First-principles data

strontium ruthenium oxide (Sr3RuO6) in C2/m, monoclinic was studied in r2SCAN, where its electronic DOS in a window of about ±0.2 eV centered on the Fermi energy equals 0.442 states/eV per atom, its spin polarisation of the electronic states near the Fermi level equals 100 % and its maximum spin magnetic moment on a single atom equals 1.443 μB.
CdCrIO6 in P-31m, trigonal was studied in MS-B86bl, where its maximum spin magnetic moment on a single atom equals 1.720 μB.
Within GW (G0W0@PBEsol), an isolated sheet of ordered Hf0.8Zr0.2Se2 is found to have a theoretical lowest direct bandgap of 2.410 eV.
L12 PdCu3 in Pm-3m (+0.75% uniaxial strain along [110]) was studied in PET-OMat-S (machine-learned potential), where its volume per atom equals 12.8 Å³/atom. In the lab, unstrained PdCu3 (Pm-3m) shows a volume of 12.56 Å³/atom (diffraction).
Within r2SCAN, PbSeSnTe in Pmm2, orthorhombic (+1.2% biaxial strain in the (001) plane) (remark: doubtful: the gap is so narrow that the bands may be crossed or inverted) is found to have a theoretical lowest direct bandgap of 0.056 eV.
potassium ruthenium fluoride (K2RuF6) in P-3m1, trigonal was studied in mBEEF, where its electronic DOS in a window of about ±0.2 eV centered on the Fermi energy equals 0.587 states/eV per atom, its spin polarisation of the electronic states near the Fermi level equals -100 % and its maximum spin magnetic moment on a single atom equals 1.579 μB.
Within HISS, tantalum niobium chromium nitride (TaNb2Cr2N5) in Imm2, orthorhombic (at 15 GPa) is found to have a theoretical bandgap of 0.00 eV.
C18H10F3NO6S4 in P-1, triclinic (at 1 GPa) was studied in M06-HF, where its theoretical bandgap equals 6.72 eV.